According to PET-MAD-S 1.6 (machine-learned potential), AlB2-type yttrium diboride (-3% [11-20] uniaxial strain, lateral dimensions fixed) (remark: without LO-TO splitting) has a top optical phonon of 653 cm-1.

According to SCAN, PbHgS2 (No. 160) (remark: doubtful: it includes the strain energy of another functional's geometry) has an energy of formation of -0.3 eV/atom.

According to PBE, Ti2N2O (No. 36) has a mean electronic relative permittivity of 5.993 and a long-wavelength refractive index (mean over directions) of 2.448.

According to SevenNet-0 (machine-learned potential), Ti2NbN3 (No. 164) has a volume of 10 Å³/atom.

At the SevenNet-0 (machine-learned potential) level, KMnH3 (No. 221) (constrained to the RbMnH3 lattice) shows a shear modulus (Hill average) of 22.34 GPa, a Young's modulus (Hill average) of 50.15 GPa, a Poisson's ratio (Hill average) of 0.122, a longitudinal speed of sound in a polycrystal of 4.522 km/s, a transverse speed of sound in a polycrystal of 2.966 km/s and an elastic Debye temperature of 414.7 K.

According to MACE-MPA-0 (machine-learned potential), CuZr (Cm) (-0.75% biaxial strain in the (001) plane) has an energy relative to the unstrained cell of 0.718 meV/atom and a mean in-plane stress, positive in tension of -0.835 GPa.

At the PET-OMAD-S (machine-learned potential) level, W2MoGe2Si4 (No. 8) shows a volume of 14 Å³/atom.

At the PBE level, hexagonal Mg2Ni (No. 180) shows a lattice constant a of 5.198 Å, a lattice constant c of 13.20 Å, a density of 3.462 g/cm³, a mean distance to the nearest neighbour of 2.645 Å and a shortest distance from Ni to another atom of 2.599 Å. In experiments on it, a = 5.19, c = 13.21 Å (Mg2Ni type) and the density is 3.46 g/cm³ (Mg2Ni type).

According to SevenNet-0 (machine-learned potential), ordered BaAgP0.5Sb0.5 (No. 187) has a volume of 30 Å³/atom.

At the LAK level, WMoN2 (P63/mmc) shows a calculated band gap of 0.0 eV.

According to SevenNet-l3i5 (machine-learned potential), AuSn8Sb (No. 21) (remark: without LO-TO splitting) has a top optical phonon of 123 cm-1.

According to PBE, MnZr2Al (Fm-3m) has a density of states within about 0.2 eV of the Fermi level of 0.474 states/eV per atom, a mean Fermi velocity of 2.571 10⁵ m/s, a spin polarisation near the Fermi level of -3.77 % and a largest spin moment on one atom of 0.243 μB.

According to vdW-DF-C09, ruthenium(VIII) oxide (RuO4) (No. 15) (external pressure of 6 GPa) has a mean electron mass of 1.74 m_e.

At the r2SCAN level, Cr3Co2ZnO8 (No. 166) shows a largest spin moment on one atom of 2.790 μB.

At the GFN1-xTB (tight binding) level, ordered Ge0.75Sn0.25 (No. 11) (biaxially strained by -0.8% in the (001) plane) shows a volume of 26 Å³/atom.

According to PBE, a two-dimensional structure of ordered SnSe0.5Te0.5 (isotropic in-plane strain of +1%) has an energy relative to the unstrained cell of 2.188 meV/atom and a mean in-plane stress, positive in tension of 0.659 N/m.

At the LDA level, HgZn2O3 (No. 156) shows a volume of 13 Å³/atom.

According to PET-MAD-S 1.6 (machine-learned potential), a sheet of HfSSe (+1.5% biaxial strain in its plane) (remark: without LO-TO splitting) has a top optical phonon of 295 cm-1.

According to PET-OMAD-S (machine-learned potential), InNbC2 (No. 186) (remark: without LO-TO splitting) has a top optical phonon of 805 cm-1.

At the rSCAN level, TiMoB3 (No. 63) shows a density of states within about 0.2 eV of the Fermi level of 0.378 states/eV per atom.

According to PBE, Ba3TiO5 (I4/mcm) (at 16 GPa) has a volume of 16 Å³/atom.

At the PBEsol level, iron monoantimonide (FeSb) (No. 194) shows a density of states within about 0.2 eV of the Fermi level of 0.883 states/eV per atom, a mean Fermi velocity of 3.293 10⁵ m/s, a spin polarisation near the Fermi level of -38.08 % and a largest spin moment on one atom of 1.223 μB.

At the PBEsol level, KScSn2O6 (No. 38) shows a volume of 13 Å³/atom.

According to PBEsol, post-perovskite sodium nickel fluoride has a volume of 11 Å³/atom. Measurements on NaNiF3 (Cmcm) find a volume of 11.26 Å³/atom (293 K, diffraction).

According to PBE, ordered Sn0.25Si0.75C (No. 156) has a calculated smallest direct gap of 2.590 eV.

According to PBE+U, Na4VF7 (No. 1) has a net moment of 0.2 μB/atom.

At the LAK level, Sc5Al2P7 (No. 12) (biaxially strained by +2% in the (010) plane) shows a density of states within about 0.4 eV of the Fermi level of 0.082 states/eV per atom.

At the revPBE level, Ta3V3GaGe (No. 146) (biaxially strained by +1.5% in the (10-10) plane) shows a density of states within about 0.2 eV of the Fermi level of 1.448 states/eV per atom.

At the PBE level, zinc telluride (ZnTe) shows a calculated smallest direct gap of 1.124 eV. In experiments on it, the band gap is 2.28 eV (cubic, 300 K, direct).

At the PBEsol level, ordered Hf0.5Zr0.5O2 (No. 88) (biaxially strained by +1.5% in the (001) plane) shows a lattice constant a of 5.124 Å, a lattice constant c of 10.25 Å, a density of 8.238 g/cm³, a mean distance to the nearest neighbour of 2.073 Å, a shortest distance from Hf to its first shell of neighbours of 2.069 Å and a longest distance from Hf to its first shell of neighbours of 2.069 Å.

At the rev-vdW-DF2 level, AlB3N3P (No. 44) shows a mean electron mass of 0.55 m_e.

According to LDA, Al2B2As3P (No. 187) has an energy of formation of 0.4 eV/atom.